DFT results

DFT (r2SCAN) predicts that LaScAl2O6 in P4/nbm, No. 125 (remark: doubtful: it includes the strain energy of another functional's geometry) has a formation energy of -3.46 eV/atom.
DFT-PBE predicts that HgPdO2 in Pmna has a formation energy of -0.37 eV/atom.
DFT-PBE gives NaTaS3 in R3c, No. 161 a formation energy of -0.93 eV/atom.
DFT (r2SCAN) gives KNa2LiO2 in I4mm, No. 107 a formation energy of -1.39 eV/atom.
r²SCAN+rVV10 gives Ag2In2SeTe3 in Pm, No. 6 (Pm chemical order, 50% hetero-pairs) (remark: doubtful: it includes the strain energy of another functional's geometry) a formation energy of -0.30 eV/atom.
DFT (r2SCAN) predicts that Y3ScP4 in Pm-3m, No. 221 has a formation energy of -1.81 eV/atom.
DFT-PBE predicts that IrTiSi2 in Pmn21, No. 31 has a formation energy of -0.56 eV/atom.
Experimentally, HfSiO4 (I41/amd) has a formation enthalpy of -2050 kJ/mol (powder, 298 K, drop solution calorimetry). DFT (r2SCAN) gives hafnium(IV) silicate in Cmmm, No. 65 (remark: doubtful: it includes the strain energy of another functional's geometry) a formation energy of -3.10 eV/atom.
DFT-PBEsol predicts that AlBNP in P3m1, No. 156 has a formation energy of -0.82 eV/atom.
MACE-MPA-0 (machine-learned potential) predicts that CrFeNi2 in Pmmm, No. 47 has a formation energy of 0.03 eV/atom.
SCAN predicts that zinc-blende tin antimonide has a formation energy of 0.25 eV/atom.
MACE-MPA-0 (machine-learned potential) predicts that Sr2SbPO6 in Fm-3m, No. 225 has a formation energy of -2.22 eV/atom.
DFT-PBE predicts that Hf2Ag in Cmmm, No. 65 has a formation energy of 0.10 eV/atom.
r²SCAN+D3(BJ)-ATM gives Ti2Nb3N5 in R-3m, No. 166 (remark: doubtful: it includes the strain energy of another functional's geometry) a formation energy of -1.51 eV/atom.
PBE+U gives Na4MnAuO5 in Cmcm, No. 63 a formation energy of -1.56 eV/atom.
AM05 gives GeBi2SeTe3 in Imm2, No. 44 (remark: doubtful: it includes the strain energy of another functional's geometry) a formation energy of -0.11 eV/atom.
PBE+U predicts that Eu3Co7Ni2Ga6 in Amm2 has a formation energy of -0.22 eV/atom.
DFT-PBEsol predicts that a 2D sheet of SnMoS4 (remark: doubtful: it includes the strain energy of another functional's geometry) has a formation energy of -0.37 eV/atom.
DFT-PBEsol gives NbW2Si6 in C222, No. 21 a formation energy of -0.48 eV/atom.
DFT (r2SCAN) predicts that Mn2Co4HgGe in R-3m, No. 166 (remark: doubtful: it includes the strain energy of another functional's geometry) has a formation energy of 0.02 eV/atom.
As measured, BaTiO3 (P4mm) has a formation enthalpy of -1659.8 kJ/mol, or -3.4405 eV/atom (298 K). DFT-PBE predicts that cubic barium metatitanate (remark: doubtful: it includes the strain energy of another functional's geometry) has a formation energy of -3.05 eV/atom.
DFT (LDA) predicts that PbBi2S2Te2 in R3m, No. 160 has a formation energy of -0.16 eV/atom.
DFT (r2SCAN) gives KAsCO in R3m, No. 160 a formation energy of -0.60 eV/atom.
In experiments on ZrTe2 (P-3m1), the formation enthalpy is -294.1 kJ/mol (powder, 298.15 K, fluorine combustion calorimetry). SevenNet-0 (machine-learned potential) predicts that ZrTe2 in Pa-3 (remark: doubtful: it includes the strain energy of another functional's geometry) has a formation energy of -0.69 eV/atom.
SevenNet-0 (machine-learned potential) predicts that Pt3Si7 in Im-3m, No. 229 has a formation energy of -0.23 eV/atom.
DFT (LDA) gives ordered Sn0.1Si0.4Ge0.5 in Cm, No. 8 a formation energy of 0.04 eV/atom.
rVV10 predicts that ordered Bi2Se0.75Te0.25 in P3m1, No. 156 has a formation energy of -0.14 eV/atom.
DFT (r2SCAN) predicts that Y3InN4 in C2/m, No. 12 (C2/m chemical order, 46% hetero-pairs) has a formation energy of -1.50 eV/atom.
PET-OMAD-S (machine-learned potential) predicts that InGa5N6 in Cm, No. 8 has a formation energy of -0.48 eV/atom.
DFT-PBEsol gives CaIn2 in Fd-3m a formation energy of -0.41 eV/atom.
revTPSS gives Hf3ZrO8 in I-42m (remark: doubtful: it includes the strain energy of another functional's geometry) a formation energy of -3.50 eV/atom.
AM05 gives ordered HfS1.25Te0.75 in Cm, No. 8 (remark: doubtful: it includes the strain energy of another functional's geometry) a formation energy of -1.22 eV/atom.